rutile TaO2, +1.5% strain applied along the [100] axis; DFT (PBEsol); volume 11.7 Å^3/atom; vs measured: unstrained TaO2 (I41/a): volume = 11.31 Å³/atom (diffraction)
orthorhombic NbZr2B4 (space group Immm); PET-MAD-S 1.6 (machine-learned potential); volume 11.5 Å^3/atom
monoclinic PtZrSSe3 (space group Cm); DFT (LDA); enthalpy of formation -0.94 eV/atom
Fe3Ir5 (space group P2/m); hybrid DFT (HSE06); net magnetic moment μ 0.00 μB per atom
Mn4NiAl5 (space group P4/mmm); DFT (PBEsol); volume 12.5 Å^3/atom
AgVO3 (space group R-3); DFT (r2SCAN) (remark: doubtful); average electron effective mass 2.42 m₀
cubic In2Zn (space group Fm-3m); OFR2; calculated bandgap 0.00 eV
monoclinic InSbF6 (space group C2/m); DFT (r2SCAN) (remark: doubtful); direction-averaged hole mass mh (harmonic mean) 1.295 m₀
tetragonal Cu3SbTe4 (space group I-42m); PET-OMat-S (machine-learned potential); single-crystal elastic constant C44 17.58 GPa; polycrystalline Poisson's ratio ν (Hill average) 0.376; vL (polycrystal) 3.376 km/s; S-wave velocity of the polycrystalline material 1.507 km/s; Debye temperature from elastic constants 165.6 K
orthorhombic NbW (space group Cmmm); DFT (r2SCAN); density ρ 13.70 g/cm^3; average nearest-neighbor distance 2.790 angstrom; a-axis length 3.218 angstrom; unit-cell parameter b 4.559 angstrom; c-axis lattice parameter 4.571 angstrom; minimum nearest-neighbour distance for W 2.790 angstrom
GaMnRh2 (space group P4/mmm); MVS; net magnetic moment μ 1.12 μB per atom
monoclinic ordered BeSnP1.5Sb0.5 (space group C2); vdW-DF2 (remark: doubtful); average electron effective mass 0.34 m₀